Calculated properties

## Sc2InN3 (P-3m1), P = 2 GPa
DFT (r2SCAN) results
remark: without LO-TO splitting
highest-frequency Γ mode without LO–TO splitting: 639 cm^-1

## CaF2 (Fm-3m), started as fluorite
MS-PBEl results
volume: 14.2 Å3/atom
experiment: volume = 13.59 Å³/atom (diffraction)

## SrMgAl (P4/nmm)
DFT-PBEsol results
calculated E_gap: 0.00 eV

## La2Pt2Zn (Immm)
DFT (r2SCAN) results
DOS within ~0.2 eV of EF: 0.675 states/eV per atom
Voigt–Reuss–Hill shear modulus: 27.97 GPa
Hill-averaged Young's modulus: 76.61 GPa
Poisson's ratio (Hill): 0.369
speed of sound (longitudinal, polycrystalline): 3.556 km s⁻¹
vt (polycrystal): 1.618 km s⁻¹

## CdI2-type silicon(IV) sulfide
HSE06+BSE results
Eb (lowest direct exciton): 0.296 eV

## YV2Ga2 (I4/mmm), P = 5 GPa
hybrid DFT (HSE06) results
volume: 16.7 Å3/atom

## HgS (P63mc)
HISS+SOC results
calculated minimum vertical band gap: 0.777 eV
experiment: HgS (P3121): band gap = 2.1 eV (red form)

## ordered ZnSiP1.5Sb0.5 (C2)
SevenNet-l3i5 (machine-learned potential) results
volume: 21.3 Å3/atom

## RbScTe2 (P63/mmc)
hybrid DFT (HSE06) results
calculated minimum vertical band gap: 2.325 eV

## GaAl2N3 (P4/nmm), under biaxial strain of +2.4% in the (110) plane
hybrid DFT (HSE06) results
calculated minimum vertical band gap: 3.607 eV
experiment: GaAl2N3 (alloy, P63mc): band gap = 4.87 eV (film, optical transmittance and reflectance)

## NbAl4 (R-3m)
DFT-PBEsol results
incompressibility: 106 GPa

## ZnGa3 (P-6m2), at the lattice parameters of ZnAl3
BEEF-vdW results
calculated E_gap: 0.00 eV